First-principles data

Within PET-MAD-S 1.6 (machine-learned potential), Al3CuIrMo3 in P3m1 ((0001)-plane biaxial strain: +1%) is found to have an average volume per atom of 15.8 Å^3/atom.

CsCl-type PtTi (external pressure of 9 GPa) was studied in GGA-PBEsol, where its average volume per atom equals 14.9 Å^3/atom. Experiment gives PtTi (Pm-3m) at ambient pressure a volume of 16.26 Å³/atom (diffraction).

Within GGA-PBE, Ga2InSb3 in Imm2 is found to have an average volume per atom of 32.1 Å^3/atom.

Within PET-OMAD-S (machine-learned potential), 2H-AlCuO2 in P6_3/mmc is found to have an average volume per atom of 9.9 Å^3/atom. Measurements on it find a volume of 9.99 Å³/atom (diffraction).

Within GFN1-xTB (tight binding), AsB2N in R3m is found to have an average volume per atom of 9.7 Å^3/atom.

Within GGA-PBE, tetragonal O3RuSr in I4/mcm ((001)-plane biaxial strain: +2.4%) is found to have an average volume per atom of 12.8 Å^3/atom. Experiment gives unstrained O3RuSr (Pnma) a volume of 12.08 Å³/atom (diffraction).

Within PBE+D2, CCdSeZr in P3m1 (uniaxial [0001] strain of -1%) is found to have an average volume per atom of 22.0 Å^3/atom.

Al2SSe in P3m1 ((0001)-plane biaxial strain: +1.6%) was studied in PET-MAD-S 1.6+D3(BJ) (machine-learned potential), where its average volume per atom equals 23.8 Å^3/atom.

Within PET-OMat-S (machine-learned potential), O4PbSr2 in Pbam (uniaxial [100] strain of +1.5%) is found to have an average volume per atom of 16.3 Å^3/atom. When unstrained O4PbSr2 (Pbam) is measured, the volume is 15.47 Å³/atom (diffraction).

Al2PBi in R3m was studied in PET-OMat-S (machine-learned potential), where its average volume per atom equals 26.6 Å^3/atom.

Within PET-MAD-S 1.6 (machine-learned potential), AlN2Y in R-3m (external pressure of 12 GPa) is found to have an average volume per atom of 10.7 Å^3/atom.

Cu3O12Ru4Sr in Im-3 was studied in SevenNet-l3i5 (machine-learned potential), where its average volume per atom equals 10.6 Å^3/atom.

TiO2-II in Pbcn (+0.5% uniaxial strain along [001]) was studied in MACE-MPA-0 (machine-learned potential), where its average volume per atom equals 10.6 Å^3/atom. Measurements on unstrained TiO2 (P42/mnm) find a volume of 10.41 Å³/atom (diffraction).

La4N2Se3 in Pnnm was studied in GGA-PBE, where its average volume per atom equals 26.3 Å^3/atom.

Within GGA-PBEsol, GaN ((0001)-plane biaxial strain: +1%) is found to have an average volume per atom of 11.5 Å^3/atom. When unstrained GaN (P63mc) is measured, the volume is 11.52 Å³/atom (diffraction).

Within GGA-PBEsol, MnO3Sb in R3m ((0001)-plane biaxial strain: -2%) is found to have an average volume per atom of 12.2 Å^3/atom.